At the HSE06+D3(BJ) level, InAlSb2 (space group P-4m2) (at 8 GPa) shows a calculated band gap of 1.38 eV.
According to PBE0@PBE, tetragonal Si2CGe (space group No. 122) (+2% biaxial strain in the (001) plane) has a calculated band gap of 1.42 eV.
At the rev-vdW-DF2 level, PHF2 (space group P212121) (-2% biaxial strain in the (001) plane) shows a calculated band gap of 3.23 eV.
According to HSE06 hybrid DFT, NaAgSe (space group P4/nmm) has a calculated band gap of 1.07 eV.
At the DFT (PBE) level, tetragonal HfPbO2S (space group No. 123) (at 6 GPa) shows a calculated band gap of 1.43 eV.
According to DFT (PBEsol), a sheet of GeSb2Te4 has a calculated band gap of 0.34 eV.
At the DFT (PBEsol) level, tetragonal TlAgI2 (space group No. 140) (+0.5% biaxial strain in the (001) plane) shows a calculated band gap of 1.21 eV.
According to HSE06@PBE, W4Se7Te (space group Cm) (remark: doubtful: the k-points may have missed a band edge, or a crossing of bands) has a calculated band gap of 1.24 eV.
According to DFT (PBEsol), rutile-type ZrO2 (space group No. 136) has a calculated band gap of 3.59 eV. As measured, ZrO2 (P21/c) has a band gap of 5.5 eV.
According to GW (G0W0 from PBE), SnSiO4 (space group I-4m2) has a calculated band gap of 4.12 eV.
According to DFT (PBE), a sheet of Al4Te2SeS has a calculated band gap of 1.38 eV.
At the r2SCAN meta-GGA level, rhombohedral Sc2PbB2O7 (space group No. 155) shows a calculated band gap of 4.60 eV.
According to HSE06@PBE, In3GaSe3S (space group P3m1) (at 8 GPa) has a calculated band gap of 1.31 eV.
At the GFN1-xTB (tight binding) level, Mo3ReS5Se3 (space group P3m1) (+1.2% uniaxial strain along [11-20]) (remark: doubtful: it relaxed to a cell whose proportions differ from the given one's by over 8%) shows a calculated band gap of 0.00 eV.
According to DFT-LDA, monoclinic MgSiO3 (space group No. 12) (+1.5% biaxial strain in the (100) plane) has a calculated band gap of 4.47 eV. In experiments on unstrained MgSiO3 (enstatite, Pbca), the band gap is 8.8 eV (300 K, normal-incidence specular reflectance).
At the DFT-LDA level, ZrSe2 (space group P63/mmc) shows a calculated band gap of 0.00 eV. As measured, ZrSe2 (1T, P-3m1) has a band gap of 1.2 eV.